Compound	Space group	Method	Result	experimental value
CsPuP2S7	P21/c	r2SCAN+rVV10	calculated minimum direct energy gap 0.94 eV; calculated band gap in the presence of spin-orbit coupling 0.81 eV	-
orthorhombic Rb4Cu2BiSb	Amm2, No. 38	HSE	calculated minimum direct energy gap 1.57 eV; calculated band gap in the presence of spin-orbit coupling 1.23 eV; calculated minimum direct band gap with spin-orbit coupling 1.46 eV	-
monoclinic CsGdBeF6	P2_1/m, No. 11	HSE	calculated minimum direct energy gap 9.67 eV	-
monoclinic La2O2(SeO3)	Pc, No. 7	HSE	calculated minimum direct energy gap 5.00 eV; calculated band gap in the presence of spin-orbit coupling 4.95 eV	-
tetragonal TlSr2Nb3O10	P4/mmm, No. 123	r²SCAN	calculated minimum direct energy gap 2.34 eV; calculated band gap in the presence of spin-orbit coupling 1.96 eV	-
InO(OH)	P213	HSE	calculated minimum direct energy gap 3.37 eV; calculated band gap in the presence of spin-orbit coupling 3.35 eV	InO(OH) (Pmn21): optical gap 3.7 eV (at an unstated temperature, by diffuse reflectance, on a powder)
KCaUCl6	P-31c	HSE	calculated minimum direct energy gap 3.33 eV	-
CuAlBr2Cl2	C2	HSE	calculated minimum direct energy gap 4.40 eV; calculated band gap in the presence of spin-orbit coupling 4.36 eV	CuAlBr2Cl2 (alloy, P-42c): optical gap 4.39 eV (diffuse reflectance onset)